At the HSE06 level, YTlS2 (R3m) shows a calculated bandgap energy of 2.07 eV.

At the evGW0@r2SCAN level, Pd2K4SO5 (Cm) shows a calculated bandgap energy of 2.24 eV.

At the r2SCAN level, CuNa2SbS4 (I-42m) shows a calculated bandgap energy of 0.93 eV.

According to HSE06, cubic perovskite AlLaO3 has a calculated bandgap energy of 4.88 eV. Experimentally, AlLaO3 (R-3c) has a band gap of 5.6 eV (single crystal, optical measurement).